According to rev-vdW-DF2, PbCrO$_{4}$ (space group P2$_{1}$/c, no. 14) has a bulk modulus B$_{0}$ of 49 GPa. In experiments on PbCrO4 (P21/c), the bulk modulus is 57 GPa (powder, 295 K, X-ray diffraction in a diamond cell).

At the vdW-DF3-opt2 level, NaCl-type YbS shows a bulk modulus B$_{0}$ of 70 GPa. When YbS (Fm-3m) is measured, the bulk modulus is 72 GPa (powder, high-pressure X-ray diffraction).

According to AM05, diaspore (AlO(OH)) (space group Pnma) has a bulk modulus B$_{0}$ of 157 GPa. Experiment gives it a bulk modulus of 145.3 GPa (ultrasonics by Haussühl).

According to BEEF-vdW, Reuss's bound, as under hydrostatic pressure, xenotime HoPO$_{4}$ has a bulk modulus B$_{0}$ of 130 GPa. Measurements on it find a bulk modulus of 152 GPa (zircon, single crystal, 300 K, high-pressure single-crystal XRD).

According to B3LYP, Zr$_{3}$Al (space group Pm$\bar{3}$m, no. 221) has a bulk modulus B$_{0}$ of 98 GPa.

According to HSEsol, γ-CuI (space group F$\bar{4}$3m, no. 216) has a bulk modulus B$_{0}$ of 44 GPa. Experimentally, CuI (F-43m) has a bulk modulus of 36.6 GPa (powder, high-pressure neutron diffraction).

According to AM05, β-HfB$_{2}$O$_{5}$ has a bulk modulus B$_{0}$ of 230 GPa. Measurements on it find a bulk modulus of 223 GPa (single crystal, synchrotron single-crystal X-ray diffraction in a diamond anvil cell).

At the DFT-LDA level, hcp Ho (space group P63/mmc) shows a bulk modulus B$_{0}$ of 48 GPa. As measured, Ho (P63/mmc) has a bulk modulus of 39.7 GPa (measurement temperature between 1 and 300 K).

At the GGA-PBE level, ZnWO$_{4}$ (space group P2/c, no. 13) shows a bulk modulus B$_{0}$ of 129 GPa. Measurements on it find a bulk modulus of 145 GPa (wolframite).

According to revPBE+D3, α-LiAlSi$_{2}$O$_{6}$ has a bulk modulus B$_{0}$ of 139 GPa. In the lab, it shows a bulk modulus of 144 GPa (spodumene HT-C2/c).

According to AM05, η′-Cu$_{6}$Sn$_{5}$ has a bulk modulus B$_{0}$ of 95 GPa. Measurements on Cu6Sn5 (C2/c) find a bulk modulus of 84.4 GPa (ultrasonic pulse-echo).

At the r2SCANh level, NbSe3 (space group P21/m) shows a bulk modulus B$_{0}$ of 32 GPa.

At the LAK level, beta-GaS shows a bulk modulus B$_{0}$ of 44 GPa. In the lab, GaS (P63/mmc) shows a bulk modulus of 37 GPa.

According to PET-OMat, Reuss's bound at 300 K, on a structure that the potential relaxed and DFT didn't, Si-I has a bulk modulus B$_{0}$ of 85 GPa. As measured, Si (Fd-3m) has a bulk modulus of 98.8 GPa (isothermal).

At the r2SCANh level, Ti$_{2}$GaN MAX phase shows a bulk modulus B$_{0}$ of 179 GPa. When it is measured, the bulk modulus is 189 GPa (hexagonal, fit to compression data up to about 50 GPa).

According to vdW-DF2, rock-salt MgO has a bulk modulus B$_{0}$ of 147 GPa. When it is measured, the bulk modulus is 162.8 GPa (298 K, isothermal).

At the BLYP level, Ag (space group Fm-3m) shows a bulk modulus B$_{0}$ of 69 GPa. Measurements on it find a bulk modulus of 105 GPa (adiabatic).

At the RPBE level, H-phase Ti$_{2}$AlC shows a bulk modulus B$_{0}$ of 131 GPa. Measurements on it find a bulk modulus of 144 GPa (polycrystal, ultrasonic speeds of sound).

At the PET-OMat, Reuss's bound at 300 K, on a structure that the potential relaxed and DFT didn't level, stolzite (PbWO$_{4}$) shows a bulk modulus B$_{0}$ of 61 GPa. When it is measured, the bulk modulus is 64 GPa (scheelite, 298 K, isothermal, K' fixed at 4, high-pressure X-ray diffraction).

According to vdW-DF-cx, Reuss's bound, as under hydrostatic pressure, CoBr2 (space group P-3m1) has a bulk modulus B$_{0}$ of 20 GPa. In the lab, it shows a bulk modulus of 24.9 GPa.

At the revPBE+D3, Reuss's bound, as under hydrostatic pressure level, LiN$_{3}$ (space group C2/m, no. 12) shows a bulk modulus B$_{0}$ of 35 GPa. As measured, it has a bulk modulus of 19.1 GPa (equation of state).

At the HSE06, Reuss's bound, as under hydrostatic pressure level, Fe7C3 (space group Pnma) (remark: it relaxed far from the starting structure) shows a bulk modulus B$_{0}$ of 138 GPa. Experiment gives Fe7C3 (phase not stated) a bulk modulus of 201 GPa (ferromagnetic, K' fixed at 4, powder X-ray diffraction).

At the HSE06 hybrid DFT level, ZrGeO$_{4}$ (space group I4$_{1}$/a, no. 88) shows a bulk modulus B$_{0}$ of 231 GPa. Experimentally, it has a bulk modulus of 238 GPa.

At the r2SCAN+D3 level, AlB2-type ScB$_{2}$ shows a bulk modulus B$_{0}$ of 201 GPa. Measurements on ScB2 (P6/mmm) find a bulk modulus of 196 GPa (powder, high-pressure X-ray diffraction).